Q: What does DFT-PBEsol give for MgZn3O4 in P3m1 (-3.6% biaxial strain in the (11-20) plane)?
A: The a is 3.201 Å, the c is 19.98 Å, the density is 5.133 g/cm3, the mean nearest-neighbour (NN) spacing is 1.957 Å, the minimum first-shell distance around Zn is 1.959 Å and the distance from Zn to its farthest first-shell neighbor is 1.980 Å.

Q: What does PET-OMat-S (machine-learned potential) give for CdCrTe2 in R3m?
A: The G_VRH is 7.97 GPa, the isotropic Young's modulus in the Voigt–Reuss–Hill (VRH) scheme is 22.34 GPa, the c11 is 52.93 GPa, the c12 is 33.36 GPa, the c13 is 29.95 GPa and the c33 is 50.56 GPa.

Task: estimate the DFT-PBEsol result for K2O4W in C2/m.
Answer: effective mass of electrons 0.58 m0

Q: What does MACE-MPA-0 (machine-learned potential) give for InN3ScY in I4mm?
A: The lowest zone-centre optic mode frequency (negative when imaginary) is 104.9 cm^-1.

Q: What does DFT-PBE give for Cl3Mg2PSn in P4/mmm?
A: The DOS within ~0.2 eV of EF is 0.108 states/eV per atom.

Task: estimate the PBE+U result for CoK5O4 in Pmn21.
Answer: atomic volume 20.0 Å³/atom

Q: What does DFT (r2SCAN) give for HfO8Si2Sn in P2 (ε_biax = +2% in the (010) plane, all other strains zero)?
A: The strain-induced change in total energy is 10.78 meV atom⁻¹ and the mean in-plane stress (negative in compression) is 8.189 GPa.

Task: estimate the GFN1-xTB (tight binding) result for wurtzite AlP in P63mc.
Answer: atomic volume 21.5 Å³/atom

Task: estimate the RPBE result for hcp Cd.
Answer: DOS within ~0.2 eV of EF 0.325 states/eV per atom, mean Fermi velocity ⟨vF⟩ 11.64 10⁵ m/s, polarization-averaged intraband plasma energy 8.094 eV, basal-plane Drude plasma energy ħω_p 8.108 eV, intraband plasma energy for polarisation parallel to the c axis 8.065 eV and ρ × λ (directional average) 10.23 10⁻¹⁶ Ω m²

Task: estimate the MACE-MPA-0 (machine-learned potential) result for Sn5Si3 in P-43m.
Answer: bulk modulus B0 59 GPa

In the lab, AlN (wurtzite, P63mc) shows a bulk modulus of 202 GPa.
Q: What does DFT (LDA) give for AlN in F-43m?
A: The bulk modulus B0 is 213 GPa.

Task: estimate the BLYP result for ordered NiP0.5As0.5 in P-6m2 (ε_biax = +2% in the (0001) plane).
Answer: DOS within ~0.2 eV of EF 0.657 states/eV per atom, strain-induced change in total energy 6.559 meV atom⁻¹ and mean in-plane stress (negative in compression) 3.529 GPa

Q: What does hybrid DFT (HSE06) give for BiScAl2O6 in R3?
A: The calculated minimum vertical band gap is 4.202 eV.

Experiment gives GeO2 (P42/mnm) a band gap of 4.68 eV (rutile).
Task: estimate the DFT (r2SCAN) result for rutile GeO2 in P42/mnm.
Answer: calculated minimum vertical band gap 1.774 eV

Q: What does MACE-MPA-0 (machine-learned potential) give for CaO7Sr2Ti2 in I4mm (+0.75% axial strain in the [001] direction)?
A: The strain-induced change in total energy is 0.446 meV atom⁻¹ and the longitudinal stress in uniaxial tension (+) or compression (−) is 1.463 GPa.

Q: What does MS2 give for LaSn2 in Cmmm?
A: The DOS within ~0.2 eV of EF is 0.496 states/eV per atom.

Task: estimate the WC result for ordered Sn0.25Si0.75 in P-4m2 (+3.6% shear, axes [001] and [100]) (remark: doubtful: the gap is so narrow that the bands may be crossed or inverted).
Answer: calculated band gap 0.13 eV

Q: What does DFT-PBEsol give for ordered PbSnS1.5Se0.5 in Cm?
A: The a is 13.76 Å, the b is 4.147 Å, the c is 7.178 Å, the density is 6.807 g/cm3, the mean nearest-neighbour (NN) spacing is 2.903 Å and the angle between the a and c axes of the conventional cell is 99.97 degrees.

Task: estimate the DFT-PBE result for AlBiFe2O6 in R3.
Answer: hole effective mass mh* harmonically averaged over directions 1.530 m0 and maximum spin magnetic moment on a single atom 3.529 μB

Task: estimate the DFT-PBE result for NiCu2Sn in Pmmn (on the lattice of AgCu2Sn).
Answer: DOS within ~0.2 eV of EF 0.564 states/eV per atom

Q: What does DFT-PBE give for ordered Sn0.25Ge0.75O2 in Immm (remark: doubtful)?
A: The effective mass of electrons is 0.19 m0.

When BiCdClO2 (P21/m) is measured, a = 7.588, b = 4.14, c = 6.059 Å (293 K, powder X-ray diffraction, on the paper's own axes).
Q: What does PBE+D3(BJ) give for BiCdClO2 in P21/m (+1% axial strain in the [001] direction)?
A: The a is 6.077 Å, the b is 4.179 Å, the c is 7.681 Å, the density is 6.745 g/cm3, the mean nearest-neighbour (NN) spacing is 2.264 Å and the minimum first-shell distance around Cl is 2.538 Å.

Measurements on InN (P63mc) find a C12 of 104 GPa (298 K). Measurements on InN (P63mc) find a C11 of 225 GPa (film, grazing-incidence inelastic x-ray scattering), a C13 of 108 GPa (film, grazing-incidence inelastic x-ray scattering) and a C33 of 265 GPa (film, grazing-incidence inelastic x-ray scattering).
Q: What does DFT-PBEsol give for wurtzite InN (remark: doubtful)?
A: The G_VRH is 53.07 GPa, the isotropic Young's modulus in the Voigt–Reuss–Hill (VRH) scheme is 140.8 GPa, the c11 is 213.0 GPa, the c12 is 107.7 GPa, the c13 is 88.36 GPa and the c33 is 221.7 GPa.

Task: estimate the DFT-PBE result for As4Ba3I4P2 in P3m1.
Answer: a 7.090 Å, c 11.76 Å, density 4.158 g/cm3 and mean nearest-neighbour (NN) spacing 2.729 Å

Q: What does DFT-PBE give for CoSi in Pmmn?
A: The magnetic moment is 0.20 μB/atom.

Task: estimate the MACE-MPA-0 (machine-learned potential) result for CdMgO3Zn in P3m1 (ε_biax = -0.5% in the (0001) plane) (remark: without LO-TO splitting).
Answer: highest phonon wavenumber at q = 0 (without LO–TO splitting) 574 cm^-1

Measurements on Si3N4 (P63/m) find a highest zone-centre phonon of 1047 cm⁻¹ (Raman).
Task: estimate the DFT (r2SCAN) result for γ-Si3N4 in Fd-3m (remark: without LO-TO splitting).
Answer: highest phonon wavenumber at q = 0 (without LO–TO splitting) 981 cm^-1

Task: estimate the DFT (LDA) result for CrLiNbO4 in Imma.
Answer: maximum spin magnetic moment on a single atom 2.034 μB

Task: estimate the EAM (force field) result for CoCuPt in P3m1 (ε_biax = +1.6% in the (0001) plane).
Answer: strain-induced change in total energy 5.865 meV atom⁻¹ and mean in-plane stress (negative in compression) 4.627 GPa

Q: What does SevenNet-0 (machine-learned potential) give for CaS3 in Pmm2?
A: The atomic volume is 21.4 Å³/atom.

Q: What does DFT-PBE give for AlN2W in P3m1 (ε_biax = +3% in the (0001) plane, all other strains zero)?
A: The mean nearest-neighbour (NN) spacing is 1.943 Å, the minimum first-shell distance around Al is 1.890 Å and the distance from Al to its farthest first-shell neighbor is 1.926 Å.

Q: What does EAM (force field) give for CoCuTi2 in P4mm?
A: The atomic volume is 14.5 Å³/atom.